Computed values

DFT (PBE) gives TcNi in P4/mmm, #123 (m/n superlattice, m = 3, n = 3) a ρ × λ parallel to the c axis of 14.65 10⁻¹⁶ Ω m².

r2SCAN meta-GGA gives Hf2TiCrN4 in P-3m1, #164 (m/n superlattice, m = 1, n = 1) (remark: doubtful: it includes the strain energy of another functional's geometry) a ΔHf of -1.41 eV/atom.

DFT (PBE) gives HfZrSnSiO8 in Pmm2 (2 + 2 superlattice) an effective mass of electrons of 0.62 m_e.

PBE+D3(BJ) gives Cd2Hg2Zn2Se3S3 in Pc, #7 (m/n superlattice, m = 2, n = 2) (remark: doubtful: it includes the strain energy of another functional's geometry) a ΔHf of -0.51 eV/atom.

DFT (PBE) gives BaCaAl4Pb2Si2 in P3m1, #156 (m/n superlattice, m = 2, n = 2) a DOS within ~0.4 eV of EF of 0.290 states/eV per atom.

DFT-LDA gives a freestanding sheet of MoTe2 (bilayer, 180° twist, Te on top of Mo) an ionization energy of 5.01 eV.

DFT (PBE) gives fcc Ir in Fm-3m, #225 a mean atomic volume of 14.5 Å3/atom. Measurements on it find a volume of 14.15 Å³/atom (diffraction).

revTPSS predicts that VMoN2 in P-6m2, #187 has a DOS within ~0.4 eV of EF of 0.429 states/eV per atom.

PBE+D4 gives a freestanding sheet of Bi2SSe2 (bilayer, 180° twist, Se on top of Bi) an ionization energy of 5.64 eV.

SevenNet-0 (machine-learned potential) predicts that Nb3Hg in Pm-3n, #223 has a ΔHf of 0.14 eV/atom.

DFT (PBEsol) gives SnPbSeS in P4/mmm (remark: doubtful: it includes the strain energy of another functional's geometry) a ΔHf of -0.48 eV/atom.

r2SCAN meta-GGA predicts that NaLiSb2Se4 in P2_1/m, #11 (m/n superlattice, m = 2, n = 2) has a ΔHf of -0.70 eV/atom.

MACE-MPA-0 (machine-learned potential) predicts that Ru2IrCo in I4/mmm, #139 has a mean atomic volume of 13.3 Å3/atom.

DFT (PBEsol) predicts that CuAu-ordered Ga2SbAs in P-4m2 (1 + 1 superlattice) has a mean atomic volume of 26.1 Å3/atom.

GLLB-SC predicts that AlGaN2 in P-6m2, #187 (m/n superlattice, m = 1, n = 1) has an effective mass of electrons of 0.22 m_e.

DFT (PBEsol) gives CoNiTa4 in P4/nmm (2 + 2 superlattice) a volumetric mass density of 13.79 g cm⁻³, a ⟨dNN⟩ of 2.535 Å, a unit-cell edge length a of 4.160 Å, a c of 11.71 Å, an average distance from Ni to its 8 nearest neighbors of 2.545 Å and an average distance from Co to its 8 nearest neighbors of 2.541 Å.